rhombohedral silver lithium niobium oxide (AgLiNb₂O₆) (space group R3, no. 146) was studied in DFT-PBE, where its calculated energy band gap equals 2.28 eV. Ca3SiSe (space group Imma) was studied in DFT-PBEsol, where its electron band mass equals 0.52 mₑ. Within DFT (LDA), orthorhombic Al₄PSb₂As (space group Pmm2, no. 25) is found to have a mean atomic volume of 24.6 Å^3/atom. trigonal tungsten vanadium nitride (WVN₂) (space group P3m1, no. 156) was studied in revPBE, where its mean atomic volume equals 11.6 Å^3/atom. Within DFT-PBE, rhombohedral Si₅Ge₄Sn (space group R3m, no. 160) ((0001) plane strained biaxially by +1.6%) is found to have a mean atomic volume of 23.7 Å^3/atom. Experimentally, ZnSe (P63mc) has a volume of 22.39 Å³/atom (diffraction). Within PBE+D3(BJ), wurtzite ZnSe (space group P6₃mc, no. 186) is found to have a mean atomic volume of 22.9 Å^3/atom. Within DFT-PBE, trigonal Pd-In-Sn compound PdInSn (space group P3m1, no. 156) is found to have a mean atomic volume of 22.1 Å^3/atom. Within DFT-PBEsol, hexagonal lanthanum silicide (LaSi₂) (space group P6/mmm, no. 191) is found to have a mean atomic volume of 20.9 Å^3/atom. Within SevenNet-l3i5 (machine-learned potential), theta-Al₂O₃ ((001) in-plane biaxial strain of -4.5%, no out-of-plane cell relaxation) is found to have an E(ε) − E(0) of 54.67 meV atom⁻¹ and an avg. in-plane stress (+ = tension) of -21.22 GPa. orthorhombic CuSbF₂Cl₂ (space group Pmn2₁, no. 31) was studied in PBE+D3(BJ), where its enthalpy of formation equals -1.24 eV/atom. hexagonal tin telluride (SnTe) (space group P6₃/mmc, no. 194) was studied in SevenNet-l3i5 (machine-learned potential) (remark: doubtful: it includes the strain energy of another functional's geometry), where its relative energy E_rel (reference: Cmcm structure) equals 11.32 meV atom⁻¹. tetragonal W-Pt compound WPt (space group P4/mmm, no. 123) (uniaxial ε_[110] = -4.5%, ε⊥ = 0) was studied in EAM (force field), where its lowest optical-branch frequency at the BZ center (negative for an imaginary mode) equals 83.58 cm-1.